Computed values

crystal  space group  observed  method  electronic DOS in a window of about ±0.2 eV centered on the Fermi energy [states/eV per atom]  unscreened plasma energy averaged over polarisation directions [eV]  ⟨ρλ⟩ (orientational average) [10⁻¹⁶ Ω m²]
HfSi2  Fddd, No. 70  HfSi2 (Cmcm): plasma energy 1.5 eV (Drude parameters from optical data collated by Nava et al.)  DFT-PBEsol  0.299  5.744  12.40